Computed values

We ran r2SCAN on γ-trisilicon tetranitride and found that its volume is 8.2 Å³/atom. Experiment gives Si3N4 (P63/m) a volume of 10.40 Å³/atom (295 K, diffraction).
When disilver telluride [P21/c, monoclinic] is calculated with HSE06, the volume is 25.6 Å³/atom. Experimentally, it has a volume of 22.56 Å³/atom (297 K, diffraction).
When Ag2I6Se [C2/m, monoclinic] is calculated with r2SCAN+rVV10, the volume is 36.0 Å³/atom.
When Ge7LaRh2 [Cmcm, orthorhombic] is calculated with r2SCAN, the volume is 19.9 Å³/atom.
When SrThSb [I4/mmm] is calculated with r2SCAN+rVV10, the volume is 33.4 Å³/atom.
We ran vdW-DF3-opt2 on CsCl-type potassium iodide and found that its volume is 37.6 Å³/atom. As measured, KI (Fm-3m) has a volume of 44.09 Å³/atom (diffraction).
When Cu2InO4Sc [R-3m, rhombohedral] is calculated with HSE06, the volume is 13.2 Å³/atom.
When HgNbTe2 [P-6m2, hexagonal] is calculated with r2SCAN+rVV10, the volume is 28.5 Å³/atom.
When NaCaN [P4/nmm] is calculated with r2SCAN, the volume is 14.9 Å³/atom.